DFT results

PBE+D3(BJ) run on InTe [R3m, #160], atomically thin sheet, 2 monolayers finished: E_vac − E_VBM = 5.04 eV
DFT (LDA) run on AlBN2(11-20) surface [R3m, #160], thickness t = 5.7 Å finished: E_vac − E_VBM = 5.61 eV
DFT-PBEsol run on Cs3HF2(001) surface [Immm, #71], thickness t = 6.4 Å finished: E_vac − E_VBM = 3.58 eV
DFT-PBE run on ordered ZnS0.5Se0.5(11-20) surface [R3m, #160], thickness t = 4.0 Å finished: E_vac − E_VBM = 5.98 eV
r2SCAN+rVV10 run on CaCrO4 [I41/amd], (110) surface, 13.0 Å film (remark: doubtful) finished: E_vac − E_VBM = 7.75 eV
DFT-r2SCAN run on FeB-type TiSi(100) surface [Pnma, #62], thickness t = 6.5 Å finished: E_vac − E_VBM = 2.96 eV
HSEsol run on Sb2Se3 [Pnma, #62], atomically thin sheet, 1 layer thick finished: E_vac − E_VBM = 5.65 eV; vs experimental value: Sb2Se3 (orthorhombic, Pbnm setting, Pnma): ionisation energy 5.13 eV ((100) face, XPS valence band edge and secondary electron cut-off)
DFT-PBEsol run on Li2PdO2(010) surface [Immm, #71], thickness t = 5.7 Å finished: E_vac − E_VBM = 4.25 eV
DFT (LDA) run on ordered Sb2Te1.5Se1.5(010) surface [Cm, #8], thickness t = 6.2 Å finished: E_vac − E_VBM = 4.77 eV
rev-vdW-DF2 run on PtZnO2 [P4/nmm, #129], atomically thin sheet, 1 layer thick finished: E_vac − E_VBM = 5.86 eV
DFT-PBE run on Cd2HgS2Se(11-20) surface [P3m1, #156], thickness t = 4.3 Å finished: E_vac − E_VBM = 5.78 eV
LAK run on AlN [Fm-3m], (110) surface, 21.5 Å film finished: E_vac − E_VBM = 4.72 eV; vs experimental value: AlN (P63mc): ionisation energy 9.5 eV (air-exposed epitaxial film, unchanged after sputter and anneal, synchrotron ARUPS)
DFT-PBEsol run on In2GaAs3(100) surface [I-4m2, #119], thickness t = 8.4 Å finished: E_vac − E_VBM = 4.87 eV
rVV10 run on α-SnO, atomically thin sheet, 3 monolayers finished: E_vac − E_VBM = 4.48 eV; vs experimental value: SnO (P4/nmm): ionisation energy 4.65 eV (film, p-type, measured in air, photoelectron spectroscopy in air)
PBE+D3(BJ) run on alpha-quartz SiO2(0001) surface, thickness t = 11.0 Å finished: E_vac − E_VBM = 8.47 eV; vs experimental value: SiO2 (amorphous): ionisation energy 9.4 eV
DFT-PBEsol run on MgCdTe2 [I-42d], (110) surface, 9.1 Å film finished: E_vac − E_VBM = 5.61 eV